| compound | space group | system | experimental value | theory | remark | volume [Å³ per atom] |
|---|---|---|---|---|---|---|
| karelianite (vanadium trioxide) | - | uniaxial strain ε = +2.4% along [0001] | unstrained V2O3 (R-3c): volume = 9.91 Å³/atom (diffraction) | MACE-MPA-0 (machine-learned potential) | doubtful: it relaxed to a cell whose proportions differ from the given one's by over 8% | 10.7 |
| AuCu9Ga2 | P3m1 | under biaxial strain of -1.6% in the (0001) plane | - | PET-OMAD-S (machine-learned potential) | - | 12.4 |
| zinc(II) sulfide (ZnS) | P63mc | - | volume = 19.78 Å³/atom (16-layer polytype, diffraction) | PET-MAD-S 1.6+D3(BJ) (machine-learned potential) | - | 19.3 |
| HfZrSnS6 | P3m1 | +2.25% biaxial strain in the (0001) plane | - | PBE+D3(BJ) | - | 22.7 |
| spinel zinc thiochromite | Fd-3m | - | volume = 17.72 Å³/atom (diffraction) | r²SCAN+rVV10 | - | 17.7 |
| chalcopyrite lithium indium ditelluride | - | - | - | PET-OMat-S+D3(BJ) (machine-learned potential) | - | 32.0 |
| TiMoCSn | Pmm2 | at 1.5 GPa | - | SevenNet-l3i5 (machine-learned potential) | - | 17.5 |
| carborundum (SiC) | I-4m2 | under biaxial strain of +1% in the (001) plane | unstrained SiC (R3m): volume = 10.33 Å³/atom (diffraction) | PBE+D3(BJ)-ATM | - | 10.6 |
| ordered CdS0.5Se0.5 | P3m1 | - | - | MACE-MPA-0 (machine-learned potential) | - | 28.2 |
| PtAgCuAl | Pmmm | under biaxial strain of -1% in the (001) plane | - | GGA-PBEsol | - | 14.0 |
| MgCo6Ge6 | P6/mmm | - | volume = 13.27 Å³/atom (diffraction) | PET-OMat-S (machine-learned potential) | - | 13.2 |
| Cr4CN3 | Cmmm | - | - | GGA-PBEsol | - | 8.3 |
| DyNi12B6 | R-3m | - | - | GGA-PBE | - | 10.0 |
| Ag5CuSb2 | Pm | - | - | GGA-PBEsol | - | 18.0 |
| YRu3Si2 | P6/mmm | +3% biaxial strain in the (10-10) plane | - | PET-MAD-S 1.6 (machine-learned potential) | - | 16.4 |
| wurtzite mercury(II) selenide | - | - | HgSe (F-43m): volume = 27.98 Å³/atom (diffraction) | DFT-LDA | - | 28.2 |
| filled skutterudite LaRu4As12 | Im-3 | - | - | GGA-PBEsol | - | 18.1 |
| As3Sb | Pm | - | - | GGA-PBEsol | - | 23.3 |
| BAlNP | Pmc21 | - | - | GGA-PBE | - | 11.7 |
| ordered Sn0.5Si0.5O2 | P21 | at 6 GPa | - | SevenNet-0 (machine-learned potential) | - | 12.2 |
| KLaHf2O6 | Fm-3m | at 8 GPa | - | GGA-PBEsol | - | 13.1 |
| alpha-tin(II) oxide | P4/nmm | under biaxial strain of +0.8% in the (001) plane | unstrained SnO (P4/nmm): volume = 17.48 Å³/atom (diffraction) | PBE+D3(BJ) | - | 17.7 |
| NaLiTaNbO6 | R3 | -0.8% biaxial strain in the (0001) plane | - | GGA-PBE | - | 11.6 |
| AuCuSn8 | C222 | - | - | PET-MAD-S 1.6 (machine-learned potential) | - | 24.8 |
| tetragonal barium titanium oxide | - | under biaxial strain of -0.8% in the (110) plane | unstrained BaTiO3 (P4mm): volume = 12.86 Å³/atom (diffraction) | DFT-LDA | - | 12.1 |
| HfTi3O8 | C222 | -3% biaxial strain in the (001) plane | - | PET-OMat-S (machine-learned potential) | - | 12.0 |
| MnP-type nickel monogermanide | - | uniaxial strain ε = -1.6% along [100] | unstrained NiGe (Pnma): volume = 13.40 Å³/atom (diffraction) | CHGNet 0.3.0 (machine-learned potential) | - | 13.7 |
| zinc-blende cuprous iodide | - | - | volume = 27.74 Å³/atom (diffraction) | PBE+D3 | - | 28.0 |
| VTeO3F | P21/m | - | - | PBE+U | - | 14.2 |
| PbTaSbO6 | F-43m | - | - | LDA+U | - | 13.4 |
| zinc monoselenide (ZnSe) | P4/nmm | - | ZnSe (F-43m): volume = 22.55 Å³/atom (diffraction) | r²SCAN+D3(BJ) | - | 22.1 |
| ordered AlSb0.75As0.25 | Amm2 | under biaxial strain of +0.8% in the (001) plane | - | PBE+D3 | - | 28.3 |